cesium hexafluorobromate(V) in No. 166; DFT (r2SCAN); average volume per atom: 18 A^3/atom [experimental value: CsBrF6 (R-3): volume = 17.48 Å³/atom (diffraction)]
MnGaSbS in R3m; PET-OMat-S (machine-learned potential) (remark: not the ground state); elastic stiffness constant C44: 15.20 GPa; Poisson's ratio from the Hill-averaged bulk and shear moduli: 0.308; isotropic aggregate V_P: 4.084 km s⁻¹; shear sound speed (polycrystalline): 2.149 km s⁻¹; Debye temperature (elastic): 242.0 K
Sc3AlO in No. 221, (111) plane strained biaxially by +1.5%; r2SCAN-L; N(E) within ~0.2 eV of E_F: 0.715 states/eV per atom; strain-induced change in total energy: 4.429 meV atom⁻¹; mean in-plane stress σ_∥ (positive = tensile): 3.286 GPa
HfMnRhFe in No. 111; DFT (PBEsol); N(E) within ~0.4 eV of E_F: 0.806 states/eV per atom; spin polarization near E_F: 43.84 %; highest spin magnetic moment among all atomic sites: 3.238 Bohr magnetons; ΔE relative to the F-43m configuration: 12.07 meV atom⁻¹
HfTaSi4C6 in Cm; MACE-MPA-0 (machine-learned potential); Voigt–Reuss–Hill shear modulus: 63.70 GPa; Hill-averaged Young's modulus: 168.6 GPa; Poisson's ratio from the Hill-averaged bulk and shear moduli: 0.324; isotropic aggregate V_P: 6.232 km s⁻¹; shear sound speed (polycrystalline): 3.183 km s⁻¹; Debye temperature (elastic): 464.2 K
PbZn4Te5 in I-4m2; AM05; average electron effective mass: 0.26 m0
Mg2Hg4SSe5 in P3m1, -2% biaxial strain in the (0001) plane; r2SCAN-L; average volume per atom: 28 A^3/atom
Sr3CoBi2O9 in No. 164; SevenNet-0 (machine-learned potential); average volume per atom: 15 A^3/atom
AuS2TaO7 in Cmcm; r2SCAN+D3(BJ); average electron effective mass: 0.84 m0
BiSF in No. 129, keeping the YSF lattice; MS2; calculated E_gap: 1.7 eV
Zr3NO in R-3; MS0; formation enthalpy: -1.9 eV atom⁻¹
SrMg2O3 in No. 71; DFT (PBEsol); average volume per atom: 12 A^3/atom